{"formula": "Ba9 Dy4 Ga2 O18", "sg": "P3̄", "xc": "HSE06", "remark": "4f levels left out", "computed Eg [eV]": 4.96}
{"formula": "Cl2 Hf1 N2 Ti1", "sg": "P2₁/m", "xc": "r²SCAN+rVV10", "cell volume per atom [A^3/atom]": 15.9}
{"formula": "O1 S2 Sn1 Th1", "sg": "Cmcm", "xc": "r²SCAN+rVV10", "computed Eg [eV]": 0.42}
{"formula": "C1 Cl1 N1 Pb1 S1", "sg": "Pnma", "xc": "HSE06", "computed smallest direct gap [eV]": 3.98}
{"formula": "digadolinium carbide", "sg": "P6₃/mmc", "xc": "PBE", "density [g cm⁻³]": 7.79, "energy above the convex hull of competing phases [meV per atom]": 291, "cohesive energy per atom [eV/atom]": 5.04, "total DOS at the Fermi energy [per eV per atom]": 0.80}
{"formula": "Ag1 Fe1 Mn2 Se4", "sg": "Pmn2₁", "xc": "HSE06", "computed Eg [eV]": 1.53}
{"formula": "Mn2Ge3O8", "sg": "C2/m", "xc": "r²SCAN+U", "density [g cm⁻³]": 5.43, "energy above the convex hull of competing phases [meV per atom]": 4}
{"formula": "Ce1 Ge1 N1 Ni1", "sg": "P4/nmm", "xc": "r2SCAN", "density [g cm⁻³]": 7.72, "energy above the convex hull of competing phases [meV per atom]": 5, "cohesive energy per atom [eV/atom]": 5.30, "total DOS at the Fermi energy [per eV per atom]": 0.75}
{"formula": "Ag2 Fe1 O3", "sg": "C2/m", "xc": "PBE+U", "density [g cm⁻³]": 6.53, "total DOS at the Fermi energy [per eV per atom]": 0.09}
{"formula": "NiPtO2", "sg": "R-3m", "case": "double counting: fixed, kelvin: 600", "xc": "PBEsol+DMFT at 600 K with no U on the anions and a fixed double counting, paramagnetic", "Eg (DMFT, paramagnetic) [eV]": 0.0, "DMFT mass enhancement": 3.0, "Sommerfeld coefficient γ per formula unit from DMFT [mJ/(mol K²)]": 21.9, "max. long-lived local moment mz (DMFT, PM phase) [μB]": 0.9, "largest DMFT instantaneous on-site magnetic moment (z component) [μB]": 1.43}
{"formula": "alpha-quartz germanium dioxide", "measured": "volume = 13.53 Å³/atom (diffraction)", "xc": "r2SCAN", "cell volume per atom [A^3/atom]": 13.6}
{"formula": "Mo", "sg": "Im-3m", "measured": "bulk modulus = 272 GPa (body-centred cubic, XRD in diamond-anvil cell)", "xc": "PBE", "compression modulus [GPa]": 262}
{"formula": "layered Li₂MnO₃", "sg": "C2/m", "case": "double counting: following, kelvin: 600", "xc": "PBEsol+DMFT at 600 K", "DMFT magnetic-ion character of the band-edge states (lesser of the two edge values, 0 if there is no gap or a broad band defines it) [%]": 58, "DMFT lasting moment m averaged over the Mn sites [μB]": 2.9}
{"formula": "Cd1 Na1 Rb1 Se2", "sg": "Cccm", "xc": "HSE06", "computed smallest direct gap [eV]": 2.34}
{"formula": "Rb4RuO5", "sg": "C2", "xc": "HSE06", "computed smallest direct gap [eV]": 2.67, "density [g cm⁻³]": 4.16}
{"formula": "Ac2 Mn1 O6 Tc1", "sg": "Pmna", "xc": "r2SCAN", "formation enthalpy [eV/atom]": -2.80}
{"formula": "Ag1 Cu1 Lu2 Se4", "sg": "P2/m", "xc": "r²SCAN+rVV10", "density [g cm⁻³]": 7.76, "energy above the convex hull of competing phases [meV per atom]": 20, "cohesive energy per atom [eV/atom]": 4.75}
{"formula": "Ac3 As4 Ba2", "sg": "R3̄m", "xc": "r2SCAN", "cell volume per atom [A^3/atom]": 39.6}
{"formula": "U2Mn", "sg": "P6/mmm", "xc": "r2SCAN", "maximum local magnetic moment [μB]": 3.16, "μ_0M_s [T]": 0.42, "Fermi-level spin polarization magnitude [%]": 19, "energy change from FM to the most stable non-FM ordering [meV per magnetic atom]": 27.8}
{"formula": "Ag1 Cr1 F3", "sg": "C2/c", "xc": "r²SCAN+U", "maximum local magnetic moment [μB]": 3.06, "μ_0M_s [T]": 0.00, "energy change from FM to the most stable non-FM ordering [meV per magnetic atom]": -8.9}
{"formula": "ZrNbCo", "sg": "Fddd", "xc": "PBE", "compression modulus [GPa]": 159}
{"formula": "LiGeBO4", "sg": "I-4", "measured": "volume = 9.99 Å³/atom (diffraction)", "xc": "HSE06", "cell volume per atom [A^3/atom]": 10.0}
{"formula": "Hf3ZrO8", "sg": "P1", "xc": "r2SCAN", "cell volume per atom [A^3/atom]": 11.6}
{"formula": "CaCO₃·6H₂O", "sg": "C2/c", "xc": "an optimally tuned hybrid", "computed Eg [eV]": 9.52}